Simulation summary

V3SnO8 in #71
functional: optB86b-vdW+U
remark: doubtful: it includes the strain energy of another functional's geometry
mixing energy relative to SnO2 and VO2 in the P42/mnm structure: -95.41 meV atom⁻¹

SrPdGa in P-6m2
functional: PBEsol
average volume per atom: 24 Å^3/atom

CsRbK2ZnSb2 in #160
functional: LDA
m_h* (harmonic average over directions): 1.178 m₀
VRH shear modulus G: 3.88 GPa
E_Hill: 10.66 GPa
c11: 21.99 GPa
c12: 8.63 GPa

KMg4Sb3 in #123
functional: PBEsol+D3(BJ)
average volume per atom: 28 Å^3/atom

K2Pt3Se4 in #69
functional: HSE06
electron band mass: 0.55 m₀

BaMgPd2Zn2 in #164
functional: rSCAN
calculated band-gap energy: 0.0 eV

Cu2InAlS4 in #121
functional: mBEEF
formation energy per atom: -0.7 eV per atom

W2Co3Al in #65
functional: HSE06
density of states within about 0.2 eV of the Fermi energy: 0.352 states/eV per atom

Fr2AsCl5 in I4mm, -0.75% biaxial strain in the (001) plane
functional: PBEsol
energy difference ΔE with respect to the unstrained lattice: 0.154 meV atom⁻¹
average in-plane normal stress (+ tensile, − compressive): -0.106 GPa

LaTaN2O in #26
functional: HSE06
calculated lowest direct bandgap: 2.518 eV
measured: LaTaN2O (alloy, Imma): band gap = 2.0 eV (optical measurement)

HfVW2 in #65, fixed NbVW2 cell
functional: r2SCAN
electron-phonon coupling constant λ: 0.786
300 K electron mean free path: 5.139 nm

Mg2Zn2S3Te in #160, (0001) plane strained biaxially by +1.5%
functional: r2SCAN
remark: without LO-TO splitting
highest phonon wavenumber at q = 0 (without LO–TO splitting): 391 1/cm

NiPd2In3 in #164, fixed Pd2PtIn3 cell
functional: r2SCAN+rVV10
density of states within about 0.2 eV of the Fermi energy: 0.392 states/eV per atom

LuTlSSe in #187
functional: HSE06
calculated band-gap energy: 1.5 eV

K4GaBr5 in #79, (001) plane strained biaxially by +1%
functional: MN12-SX
calculated lowest direct bandgap: 4.210 eV

Pd4Ag in R-3m
functional: r2SCAN
min. optical phonon freq. at Γ (imag. as negative): 47.92 1/cm

Cu2ZnSnS2Te2 in Fmm2, at 4 GPa
functional: r2SCAN
a-axis lattice constant: 7.913 Å
b-axis lattice constant: 8.092 Å
lattice parameter c: 11.33 Å
density: 5.771 g cm⁻³
average distance from each atom to its closest neighbor: 2.370 Å

InGa2AlAs4 in #12
functional: PBEsol
density of states within about 0.2 eV of the Fermi energy: 0.381 states/eV per atom

Mg2GeSiN4 in I-4
functional: GAM
remark: without LO-TO splitting
highest phonon wavenumber at q = 0 (without LO–TO splitting): 779 1/cm

Ni2CuIn in #123
functional: r2SCAN
min. optical phonon freq. at Γ (imag. as negative): 124.6 1/cm

Li2GeO3 in Cmc21, on the lattice of Li2SiO3
functional: DSH
calculated band-gap energy: 7.9 eV
measured: unstrained Li2GeO3 (Cmc21): optical gap = 6.0 eV

Cd3ZnSe3Te in Pm
functional: HSE06
formation energy per atom: -0.7 eV per atom

WC-type HfS in P-6m2
functional: MS1
average volume per atom: 17 Å^3/atom

In2GaAs2Sb in #156, -1.6% [0001] uniaxial strain
functional: PBEsol
density of states within about 0.2 eV of the Fermi energy: 0.067 states/eV per atom
energy difference ΔE with respect to the unstrained lattice: 2.028 meV atom⁻¹
uniaxial stress (tension positive): -1.423 GPa

Mo3IrAgAl3 in #156
functional: BLYP
remark: doubtful: the average over energy may be far from the value at the Fermi level itself, and can even change the other way
density of states within about 0.2 eV of the Fermi energy: 0.637 states/eV per atom

CdPtSn2O6 in #65, under 1.5 GPa
functional: PBEsol
calculated band-gap energy: 0.0 eV

Sn4Se2STe in #65
functional: r2SCAN
remark: without LO-TO splitting
highest phonon wavenumber at q = 0 (without LO–TO splitting): 157 1/cm

Ag2ZnPbS4 in #82
functional: HISS
electron band mass: 0.18 m₀

Cs3AsS3 in #160
functional: r2SCAN
formation energy per atom: -1.1 eV per atom

ZrTiCo2Si2 in #74
functional: OFR2
formation energy per atom: -0.8 eV per atom

LuHBr2 in #194
functional: PET-OMAD-S+D3(BJ) (machine-learned potential)
min. optical phonon freq. at Γ (imag. as negative): 17.14 1/cm

SOI2 in #11
functional: SevenNet-l3i5+D3(BJ) (machine-learned potential)
remark: without LO-TO splitting
highest phonon wavenumber at q = 0 (without LO–TO splitting): 1114 1/cm